Computed values

formula; symmetry; case; functional; remark; result; experiment
trigonal ordered Ge0.25Si0.75; P3m1, trigonal; -; DFT (PBE); -; "calculated widest gap near the Fermi level 0.370 eV; calculated gap between filled and empty levels 0.370 eV"; -
HfSn3O8; C2/m; -; HSE06@PBE; -; "calculated widest gap near the Fermi level 3.367 eV; calculated gap between filled and empty levels 3.367 eV"; -
tetragonal ordered Cd0.5Zn0.5Se; P-4m2, tetragonal; (001) biaxial strain, ε∥ = +3%; HSE06@PBE; -; "calculated widest gap near the Fermi level 1.697 eV; calculated gap between filled and empty levels 1.697 eV"; unstrained Cd0.5Zn0.5Se (alloy, F-43m): band gap 2.1 eV (experimental value quoted from Adachi's 2009 compilation)
monoclinic GeO6Si2; C2, monoclinic; neutral V_O (site 3 of 3), 54-atom supercell; WC; -; "calculated widest gap near the Fermi level 4.154 eV; calculated gap between filled and empty levels 4.154 eV"; -
monoclinic ordered H2Cd0.5Zn0.5O2; P2/m, monoclinic; neutral V_H (site 2 of 2), 30-atom supercell; HSE06+D3(BJ); -; "calculated widest gap near the Fermi level 2.374 eV; calculated gap between filled and empty levels 1.199 eV; net spin moment of the cell 1 μB; largest spin moment on one atom 0.593 μB"; -
Al2O3; R3m; neutral O vacancy (site 2 of 3), 35-atom cell; DFT (PBEsol); -; "calculated widest gap near the Fermi level 3.088 eV; calculated gap between filled and empty levels 3.088 eV"; undoped Al2O3 (α (sapphire), R-3c): band gap 8.8 eV
CdAl2O4; I41/amd; -; hybrid DFT (HSE06); -; "calculated widest gap near the Fermi level 4.287 eV; calculated gap between filled and empty levels 4.287 eV"; -
monoclinic ordered Cs0.5Rb0.5InTe2; C2, monoclinic; -; hybrid DFT (HSE06); -; "calculated widest gap near the Fermi level 2.236 eV; calculated gap between filled and empty levels 2.236 eV"; -
WMo3Se2Te6; P3m1; -; DFT (LDA); -; "calculated widest gap near the Fermi level 0.342 eV; calculated gap between filled and empty levels 0.342 eV"; -
Te5Zr; -; ultrathin sheet; DFT (PBEsol); doubtful: the k-points may have missed a band edge, or a crossing of bands; "calculated widest gap near the Fermi level 0.216 eV; calculated gap between filled and empty levels 0.216 eV"; -
BiSbSeTe2; -; Sn substituting for Bi in a sheet, 1 in 4; DFT (PBE); -; "calculated widest gap near the Fermi level 0.408 eV; calculated gap between filled and empty levels 0.000 eV"; -
monoclinic SeTeW; Cm, monoclinic; neutral Cu_i, 24-atom supercell; rVV10; -; "calculated widest gap near the Fermi level 0.231 eV; calculated gap between filled and empty levels 0.000 eV"; -
rhombohedral ordered K0.5Na0.5I; R-3m, rhombohedral; Br_I, 1/14 substitution; HSE06@PBE; -; "calculated widest gap near the Fermi level 4.743 eV; calculated gap between filled and empty levels 4.743 eV"; -
tetragonal GeHfO4; I41/a, tetragonal; Sb_Ge, 1/4 substitution; DFT (PBEsol); -; "calculated widest gap near the Fermi level 2.156 eV; calculated gap between filled and empty levels 0.000 eV"; -
monoclinic N4Si2Zr; Pm, monoclinic; O_N (site 3 of 8), with 6.25% oxygen; DFT (PBE); -; "calculated widest gap near the Fermi level 1.140 eV; calculated gap between filled and empty levels 0.519 eV"; -
B1 OZn; -; Sb_Zn, 1/27 substitution; DFT (PBEsol); -; "calculated widest gap near the Fermi level 0.599 eV; calculated gap between filled and empty levels 0.000 eV"; undoped OZn (wurtzite, P63mc): band gap 3.37 eV
rhombohedral Al3BiO6; R3, rhombohedral; Ge_Bi, 1/4 substitution; PBE+D3(BJ); -; "calculated widest gap near the Fermi level 1.570 eV; calculated gap between filled and empty levels 0.288 eV"; -
AlSb; P3m1; neutral Al-on-Sb antisite, under +1% of biaxial strain in the (0001) plane, 36-atom cell; DFT (PBE); doubtful: the moment doesn't fit the electron count, so bands are partly filled on this k-mesh; "calculated widest gap near the Fermi level 0.495 eV; calculated gap between filled and empty levels 0.000 eV"; undoped AlSb (F-43m): band gap 1.58 eV (indirect)
orthorhombic ordered AlP0.5Sb0.5; Pmm2, orthorhombic; -; PBE0; -; "calculated widest gap near the Fermi level 1.531 eV; calculated gap between filled and empty levels 1.531 eV"; -
cristobalite-type AsBO4; I-4, tetragonal; neutral As_B, 30-atom supercell; DFT (r2SCAN); -; "calculated widest gap near the Fermi level 3.335 eV; calculated gap between filled and empty levels 3.335 eV"; -
BaGa4Se7; Pc; -; r²SCAN+D3(BJ); -; "calculated widest gap near the Fermi level 2.143 eV; calculated gap between filled and empty levels 2.143 eV"; band gap 2.64 eV
trigonal ordered W0.75Mo0.25S0.75Se1.25; P3m1, trigonal; -; PBE+D3(BJ); -; "calculated widest gap near the Fermi level 0.416 eV; calculated gap between filled and empty levels 0.416 eV"; -
hexagonal InGaO3; P63/mmc; F substituting for O (4-fold site), 5.56% F; DFT (PBEsol); -; "calculated widest gap near the Fermi level 1.267 eV; calculated gap between filled and empty levels 0.000 eV"; undoped InGaO3 (β-Ga2O3 type, C2/m): band gap 3.3 eV (approximate)
tetragonal ordered Sn0.5Si0.5S2; P-4m2, tetragonal; Br_S (next to 2 Si), 1/16 substitution; B3LYP; doubtful; "calculated widest gap near the Fermi level 1.568 eV; net spin moment of the cell 0.250 μB; largest spin moment on one atom 0.025 μB"; -